{"formula": "Cs2ZrBr3I3", "sg": "R3m", "case": "+3% biaxial strain in the (0001) plane", "xc": "WC", "calculated band gap [eV]": 2.1}
{"formula": "TiVMnFe", "sg": "P4mm", "xc": "RPBE", "volume [Å³ per atom]": 13}
{"formula": "B20 nickel monosilicide", "case": "+1.2% uniaxial strain along [001]", "xc": "optB88-vdW", "density of states within about 0.2 eV of the Fermi level [states/eV per atom]": 0.327}
{"formula": "Al2BN3", "case": "2D form, -2% biaxial strain in its plane", "xc": "PET-MAD-S 1.6 (machine-learned potential)", "energy relative to the unstrained cell [meV/atom]": 25.65, "mean in-plane stress, positive in tension [N/m]": -5.934}
{"formula": "tetragonal ZrOS", "sg": "P4/nmm", "case": "+1.5% biaxial strain in the (001) plane", "xc": "DFT (PBE)", "hole mass (harmonic mean over directions) [m_e]": 0.469, "energy relative to the unstrained cell [meV/atom]": 5.732, "mean in-plane stress, positive in tension [GPa]": 4.436}
{"formula": "ordered In0.5Al0.5HfO3", "sg": "P4/mmm", "xc": "MACE-MPA-0 (machine-learned potential)", "formation energy [eV per atom]": -2.4}
{"formula": "NbRu3O8", "sg": "Cmmm", "case": "at 6 GPa", "xc": "PET-OMat-S (machine-learned potential)", "volume [Å³ per atom]": 11}
{"formula": "orthorhombic copper cadmium germanium sulfide", "xc": "GLLB-SC", "calculated band gap [eV]": 1.6, "experiment": "band gap = 2.05 eV (orthorhombic wurtzite-like, quoted from earlier experiment)"}
{"formula": "BaSr2Ti3O9", "sg": "P4/mmm", "case": "+3% uniaxial strain along [110], other dimensions held", "xc": "DFT-LDA", "electron effective mass [electron masses]": 0.54}
{"formula": "Hf2ZrS6", "sg": "P-3m1", "case": "-0.75% uniaxial strain along [1-100]", "xc": "PBE+D3(BJ)", "calculated smallest direct gap [eV]": 1.421}
{"formula": "ordered Sn0.5Ge0.5Se2", "case": "2D form, -2.4% biaxial strain in its plane", "xc": "SCAN", "electron affinity [eV]": 5.4}
{"formula": "TaS2", "case": "sheet, -2.4% biaxial strain in its plane", "xc": "DFT (PBEsol)", "mean distance to the nearest neighbour [Å]": 2.442, "height between the outermost atoms [Å]": 3.169, "shortest distance from S to its first shell of neighbours [Å]": 2.442, "longest distance from S to its first shell of neighbours [Å]": 2.442}